NbMo3S4Se4 (space group No. 187); rVV10; bulk modulus B: 53 GPa
Sn2SiGe3 (space group No. 1), neutral Si vacancy (V_{Si}) (next to 2 Ge and 2 Sn), simulation box of 24 atoms; BEEF-vdW; calculated E_LUMO − E_HOMO: 0.000 eV
Ca3Ni2Sn4 (space group C2/m), (010) surface, 4.6 Å film; r2SCAN; E_vac − EF: 3.67 eV
ScMo2Al4 (space group I4/mmm), (101) surface, 12.3 Å film; SG4; E_vac − EF: 4.52 eV
FeCr2Se4 (space group C2/m); r2SCAN; magnetic moment: 1.16 μB per atom
TaNb2Si4Ge2 (space group No. 1); PBEsol; DOS near EF (about ±0.4 eV): 0.320 states/eV per atom; G_VRH: 138.7 GPa; isotropic Young's modulus in the Voigt–Reuss–Hill (VRH) scheme: 331.3 GPa; highest Γ-point phonon frequency of the simulation cell: 388.1 cm-1; E_mix (ref. TaNb2Ge6 and TaNb2Si6, both C222): 17.64 meV atom⁻¹; ν (Hill average): 0.195
chalcopyrite ZnGeAs2 (space group I-42d); PBEsol; volume: 22.4 Å^3/atom [measured: volume 22.40 Å³/atom (diffraction)]
Ra2YMoO6 (110) (space group No. 225), slab thickness = 8.9 Å; HISS; calculated band gap: 0.00 eV
Sr2Ag2In (space group No. 127); r2SCAN; DOS near EF (about ±0.2 eV): 0.535 states/eV per atom
Sc3Sb2S (space group P-3m1), (10-10) surface, 13.6 Å film; r²SCAN+SOC; E_vac − EF: 3.54 eV
MoRu6Al5 (space group Immm); vdW-DF3-opt2; DOS near EF (about ±0.4 eV): 0.541 states/eV per atom
calcium monoaluminate (space group No. 11), Sn on the Al site (Sn_{Al}) (site 1 of 2), 1-in-8 replacement; AM05; total magnetic moment per cell: 0.968 μ_B; highest spin moment of any atom: 0.278 μ_B